DFT results

At the revPBE+D3(BJ) level, BaCaF4 [R-3m] shows a theoretical minimum direct band gap of 6.680 eV.

According to PBE+D3, NaGaSSe [P3m1] (remark: doubtful: it includes the strain energy of another functional's geometry) has a formation enthalpy of -0.28 eV atom⁻¹.

At the MACE-MPA-0 (machine-learned potential) level, GePb₄ [R-3m] (remark: without LO-TO splitting) shows a highest Γ-point phonon frequency of 157 1/cm.

At the r2SCAN+D3(BJ) level, CdSSe₄ [Pmn2₁] ([100] axis strained uniaxially by +1.6%) (remark: doubtful) shows an electron effective mass of 1.29 m_0.

At the r2SCAN level, Ba₂ScTaO₆ [P4/mmm] (biaxially strained by -1.2% in the (001) plane) shows a ΔE vs. the undeformed cell of 4.830 meV atom⁻¹ and a mean in-plane stress (negative in compression) of -4.708 GPa.

At the PBEsol level, Au₃PS₄ [Pmn2₁] (with the lattice vectors of Ag₃PS₄) shows an average nearest-neighbor distance ⟨dNN⟩ of 2.217 Å and an average Au-site bond length (4 nearest neighbors) of 2.568 Å.

At the PBEsol level, B₃P₂N [Cmc2₁] shows a bulk elastic modulus of 204 GPa.

At the GFN1-xTB (tight binding) level, Sn [P63/mmc] (-0.8% biaxial strain in the (11-20) plane) shows a ΔE vs. the undeformed cell of 1.180 meV atom⁻¹ and a mean in-plane stress (negative in compression) of -0.688 GPa.

At the PBE level, Zn4S3Te [Cm] (remark: doubtful) shows a reciprocal of the direction-averaged inverse hole effective mass of 0.330 m_0.

At the PBE+D3(BJ) level, ZnSnO₃ [R3c] shows a V/N of 11.6 Å^3/atom.

At the SevenNet-l3i5 (machine-learned potential) level, PbCdSe₂ [R-3m] shows a V/N of 26.6 Å^3/atom.

According to PBE, potarite (PdHg) [P4/mmm] (+1.5% biaxial strain in the (001) plane) has a V/N of 18.3 Å^3/atom. When unstrained PdHg (P4/mmm) is measured, the volume is 16.95 Å³/atom (diffraction).

According to SCAN, ZrPtS₄ [C2/m] (+1.6% strain along the [001] axis, no transverse cell relaxation) has a reciprocal of the direction-averaged inverse hole effective mass of 0.827 m_0.

According to PW91, Y₂HfTiO₇ [Cm] (remark: doubtful: it includes the strain energy of another functional's geometry) has a formation enthalpy of -3.54 eV atom⁻¹.

According to rev-vdW-DF2, CaSnCl₄ [P4/nmm] (pressure: 1 GPa) has a V/N of 24.5 Å^3/atom.

According to GFN1-xTB (tight binding), In₂Ga₃N₅ [C2] has a lowest zone-centre optic mode frequency (negative when imaginary) of 100.2 1/cm.

According to vdW-DF-cx, Sc₃La [Fm-3m] has a lowest zone-centre optic mode frequency (negative when imaginary) of 106.4 1/cm.

According to GFN1-xTB (tight binding), 3R-MoS₂ [R3m] (remark: doubtful: it relaxed to a cell whose proportions differ from the given one's by over 8%) has a V/N of 17.8 Å^3/atom. In experiments on it, the volume is 17.68 Å³/atom (diffraction).

According to PBEsol, TiSi₂O₆ [C2] has a lowest zone-centre optic mode frequency (negative when imaginary) of 74.51 1/cm, an average high-frequency dielectric constant of 2.887 and a direction-averaged n(0) of 1.699.

At the PET-OMAD-S+D3(BJ) (machine-learned potential) level, Y₃Sc₂N₅ [R-3m] shows a formation enthalpy of -2.05 eV atom⁻¹.

According to PBEsol+D3(BJ), Cu₂SeBr₂ [Pmmm] (pressure: 1 GPa) has a density of states within about 0.2 eV of the Fermi energy of 0.817 states/eV per atom.

According to MACE-MPA-0 (machine-learned potential), MgZn₃Se₂Te₂ [Pm] has a Voigt–Reuss–Hill shear modulus of 19.79 GPa, a polycrystalline Young's modulus (Hill) of 51.79 GPa, a Poisson's ratio (Hill) of 0.308, a longitudinal sound velocity vl (polycrystalline) of 3.873 km s⁻¹, a polycrystalline shear wave velocity of 2.039 km s⁻¹ and a Debye temperature derived from elastic moduli of 224.5 K.

According to PBE0, Al₄SbAs₃ [P-43m] (biaxially strained by +0.75% in the (001) plane) has a theoretical band-gap energy of 2.05 eV.

According to PBE+D3(BJ), HfGeTi2O8 [Pmm2] (+2.25% shear strain between [010] and [001]) has a reciprocal of the direction-averaged inverse hole effective mass of 2.344 m_0, a ΔE vs. the undeformed cell of 0.369 meV atom⁻¹ and a shear component of the stress tensor of 0.441 GPa.